{"compound": "LuBiWO6", "space_group": "Pc", "method": "r2SCAN with spin-orbit coupling", "r2SCAN spin splitting at the valence band maximum [meV]": 34, "αR (VBM, r2SCAN) [eV Å]": 0.31, "r2SCAN share of the spin texture along one axis near the VBM [%]": 100, "overall single-axis fraction of the VBM spin texture (r2SCAN) [%]": 98, "r²SCAN spin-splitting energy ΔE at the CBM [meV]": 48}
{"compound": "TlCu2Br3", "space_group": "Cmcm", "method": "HSEsol", "volume [Å³/atom]": 26.4}
{"compound": "CsRbNaAs7", "space_group": "P1", "method": "DFT-HSE06", "calculated smallest direct band-gap energy Eg,dir [eV]": 1.88}
{"compound": "NiRhAl4", "space_group": "Pmn21", "method": "DFT-r2SCAN", "D_calc [g/cm^3]": 5.44, "energy above the lowest-energy combination of other phases [meV atom⁻¹]": 57, "cohesive energy of the solid [eV per atom]": 4.75, "DOS at the Fermi level [per eV per atom]": 0.19}
{"compound": "KNb3O6", "space_group": "P-62m", "method": "DFT-r2SCAN", "calculated band-gap energy [eV]": 0.32}
{"compound": "Si4O7(OH)2", "space_group": "P21", "method": "DFT-r2SCAN", "ion-clamped dielectric constant (r²SCAN)": 2.23}
{"compound": "Be5B2", "space_group": "I41/amd", "method": "DFT-PBE", "formation energy from the elements [eV per atom]": 0.04}
{"compound": "Rb2LiAlSb2", "space_group": "P-4m2", "method": "DFT-PBE", "volume [Å³/atom]": 32.3}
{"compound": "Sc2RuSi2", "space_group": "C2/m", "method": "DFT-PBE", "formation energy from the elements [eV per atom]": -0.88}
{"compound": "H3B7O9", "space_group": "R3", "method": "DFT-PBE", "volume [Å³/atom]": 27.0}
{"compound": "AgHgSI", "space_group": "Pmma", "observed": "volume 29.06 Å³/atom (diffraction)", "method": "r2SCAN+rVV10", "volume [Å³/atom]": 28.7}
{"compound": "barium zinc oxide", "space_group": "Fd-3m", "method": "r2SCANh", "formation energy from the elements [eV per atom]": -1.44}
{"compound": "NaRuO3", "space_group": "Pnma", "method": "r2SCAN+rVV10", "D_calc [g/cm^3]": 5.43, "energy above the lowest-energy combination of other phases [meV atom⁻¹]": 14, "cohesive energy of the solid [eV per atom]": 4.69}
{"compound": "Rb9Mn2Se4Br5", "space_group": "I4/mmm", "method": "r2SCAN+rVV10", "formation energy from the elements [eV per atom]": -1.58}
{"compound": "ScV3O6", "space_group": "R3", "method": "r2SCAN+rVV10", "magnetic moment per atom [μB/atom]": 0.00}
{"compound": "Ca2BeSc2N4", "space_group": "I4/mmm", "method": "DFT-r2SCAN", "volume [Å³/atom]": 12.8}
{"compound": "elpasolite Rb2NaAlF6", "method": "r2SCAN+rVV10", "formation energy from the elements [eV per atom]": -3.51}
{"compound": "NiFe3O5F", "space_group": "P21/c", "method": "r2SCAN+U", "volume [Å³/atom]": 10.2}
{"compound": "TlLuCdTe3", "space_group": "Cmcm", "method": "r2SCAN+rVV10", "D_calc [g/cm^3]": 7.60, "energy above the lowest-energy combination of other phases [meV atom⁻¹]": 35, "cohesive energy of the solid [eV per atom]": 3.54}
{"compound": "CaNi2Ge2", "space_group": "I4/mmm", "method": "DFT-PBEsol", "magnetic moment per atom [μB/atom]": 0.00}
{"compound": "Cs2Au3In", "space_group": "Pmma", "method": "DFT-PBE", "formation energy from the elements [eV per atom]": -0.32}
{"compound": "Ba5Sb3", "space_group": "P63/mcm", "method": "DFT-r2SCAN", "magnetic moment per atom [μB/atom]": 0.12}
{"compound": "HgPd2Se3", "space_group": "P-3m1", "method": "r2SCAN+rVV10", "calculated band-gap energy [eV]": 0.00}
{"compound": "LiLuTi2O6", "space_group": "R3", "method": "DFT-r2SCAN", "calculated smallest direct band-gap energy Eg,dir [eV]": 3.70}